Computed values

- SnZnTe2 (R-3m), at 4 GPa: PBEsol atomic volume 24.7 Å³/atom
- cubic K2SnCl6 (Fm-3m), +0.75% biaxial strain in the (001) plane: PET-MAD-S 1.6 (machine-learned potential) atomic volume 28.0 Å³/atom; vs observed: unstrained K2SnCl6 (Fm-3m): volume = 27.64 Å³/atom (diffraction)
- TaNbCN (Pmm2, No. 25), ε_biax = +2.4% in the (010) plane: PET-OMat-S (machine-learned potential) atomic volume 11.7 Å³/atom
- theta-aluminum oxide, ε_biax = +1% in the (001) plane: revPBE+D3(BJ) atomic volume 9.5 Å³/atom; vs observed: unstrained Al2O3 (C2/m): volume = 9.37 Å³/atom (diffraction)
- Cs2GeI6 (Fm-3m), -3.6% uniaxial strain along [110]: r2SCAN atomic volume 43.1 Å³/atom
- MgZn2O3 (P3m1): PBEsol atomic volume 11.9 Å³/atom
- cubic HfO2 (Fm-3m), at 6 GPa: PBE atomic volume 10.8 Å³/atom; vs observed: HfO2 (Fm-3m) at ambient pressure: volume = 11.15 Å³/atom (diffraction)
- InGaSe2 (R3m), +1% biaxial strain in the (0001) plane: PBEsol+D3 atomic volume 25.9 Å³/atom